Simulation summary

Crystal	Space group	System	Theory	Remark	Result	experiment
Mg2CdZnO4	Pm	-2% biaxial strain in the (001) plane	DFT-PBEsol	without LO-TO splitting	highest-frequency Γ mode without LO–TO splitting 607 1/cm	-
Zr₃TiN₂	Pm, No. 6	(010) biaxial strain, ε = +1.2%	PET-MAD-S 1.6 (machine-learned potential)	-	V/N 15.4 Å^3/atom	-
ilmenite-type MgGeO₃	R3̄, No. 148	6 GPa	PET-OMat-S (machine-learned potential)	-	V/N 9.8 Å^3/atom	MgGeO3 (R-3) at ambient pressure: volume = 9.67 Å³/atom (diffraction)
ZrO₂	Pca2₁, No. 29	uniaxial strain ε = -3% along [010]	rigid-ion Morse (force field)	-	V/N 11.3 Å^3/atom	unstrained ZrO2 (Pca21): volume = 11.28 Å³/atom (diffraction)
Al₂CS	P3m1, No. 156	(112̄0) biaxial strain, ε = -1.6%	DFT-PBEsol	doubtful	hole eff. mass (directional harmonic avg.) 0.532 m_e	-
RbGa₃	I4̄m2, No. 119	(100)-plane biaxial strain: +2.4%, cell clamped out of plane	SevenNet-0+D3(BJ) (machine-learned potential)	-	strain energy 6.328 meV atom⁻¹; avg. in-plane stress (+ = tension) 1.585 GPa	-
HfO₂	Pca2₁, No. 29	-	DFT (r2SCAN)	-	calculated minimum direct band gap 5.178 eV	HfO2 (monoclinic, P21/c): smallest direct gap = 5.61 eV (powder, 300 K, diffuse reflectance)
Ti₂SiGe	Pmmm, No. 47	-	DFT (r2SCAN)	-	V/N 15.2 Å^3/atom	-
SnSSe	I212121	-	DFT (LDA)	doubtful: it relaxed to a cell whose proportions differ from the given one's by over 8%	calculated minimum direct band gap 1.325 eV	-
LaYNi₈B₂	P6/mmm, No. 191	-	DFT-PBE	-	V/N 12.7 Å^3/atom	-
Rb₂HgF₄	I4/mmm, No. 139	1 GPa	AM05	-	hole eff. mass (directional harmonic avg.) 0.824 m_e	-
LaYGeI₂	-	2D form, strained +1.5% along both in-plane axes	LDA (VWN)	-	hole eff. mass (directional harmonic avg.) 0.496 m_e	-
K₂Hg₃Si₂S₈	C2, No. 5	-	PBE0@PBE	-	calculated bandgap 3.24 eV	-
GeSi5N8	Pm	-	DFT (r2SCAN)	-	min. optical phonon freq. at Γ (imag. as negative) 161.0 1/cm; one-third of the trace of the high-frequency dielectric tensor 4.117; directionally averaged long-wavelength refractive index 2.029	-
BiAlO₃	R3̄c, No. 167	-	HSE06@PBE	-	calculated minimum direct band gap 3.688 eV	-
WPtNi	Imm2, No. 44	shear strain of +1.2% between the [001] and [100] directions	DFT-PBE	-	calculated bandgap 0.00 eV	-
CdZnTe₂	R3̄m, No. 166	-	DFT-PBEsol	-	V/N 24.8 Å^3/atom	-
SiC	P3m1, No. 156	(0001) biaxial strain, ε = -1.5%	GFN1-xTB (tight binding)	-	V/N 11.0 Å^3/atom	unstrained SiC (R3m): volume = 10.33 Å³/atom (diffraction)
LiCrRu₂	Fm3̄m, No. 225	-	DFT-PBEsol	-	min. optical phonon freq. at Γ (imag. as negative) 114.2 1/cm	-
Ba3MgSn4O12	Pmm2	-	MACE-MPA-0 (machine-learned potential)	-	formation energy from the elements -2.21 eV/atom	-
BaSnHf₂O₆	P4/mmm, No. 123	5 GPa	DFT (LDA)	-	V/N 13.4 Å^3/atom	-
LuAuSn	F-43m	-	DFT (r2SCAN)	-	V/N 24.0 Å^3/atom	volume = 23.58 Å³/atom (diffraction)
fluorite-type SnO₂	Fm3̄m, No. 225	-	rigid-ion Morse (force field)	-	Hill shear modulus 99.45 GPa; E_Hill 261.1 GPa; second-order elastic constant C11 616.2 GPa; second-order elastic constant C12 40.72 GPa; second-order elastic constant C44 39.40 GPa; Poisson's ratio (Voigt–Reuss–Hill average) 0.313	SnO2 (P42/mnm): shear modulus = 98 GPa (polycrystal, 293 K), Young's modulus = 263 GPa (298 K), Poisson's ratio = 0.29 (298 K)
Ir₃AlPb₂I₂	Imm2, No. 44	-	rev-vdW-DF2	-	V/N 24.4 Å^3/atom	-
ZrPtS₂Se₂	P2/m, No. 10	-	DFT (r2SCAN)	-	calculated minimum direct band gap 0.763 eV	-
zinc-blende InP	F-43m	-	RPBE	-	V/N 27.2 Å^3/atom	volume = 25.03 Å³/atom (diffraction)
Mg₃SbBi	P3m1, No. 156	(0001) biaxial strain, ε = +0.8%	DFT (r2SCAN)	-	min. optical phonon freq. at Γ (imag. as negative) 65.83 1/cm	-
LiBaTiNbO₆	F4̄3m, No. 216	-	MACE-MPA-0+D3(BJ) (machine-learned potential)	without LO-TO splitting	highest-frequency Γ mode without LO–TO splitting 843 1/cm	-
CdZn5S6	P3m1	at 1.5 GPa	PBEsol+U	-	CBM effective mass 0.18 m_e	-
moganite (SiO₂)	C2/c, No. 15	-	mBJ	-	CBM effective mass 0.57 m_e	SiO2 (amorphous): electron mass = 0.5 m_e (film, tunnelling effective mass, thermally grown thin oxide, Fowler-Nordheim tunnelling)
MoOs2Al	Fm-3m	-	r²SCAN+rVV10	-	formation energy from the elements -0.17 eV/atom	-
Ba₂TiSnO₆	P4mm, No. 99	(001) biaxial strain, ε = +0.5%	PET-MAD-S 1.6 (machine-learned potential)	-	V/N 13.7 Å^3/atom	-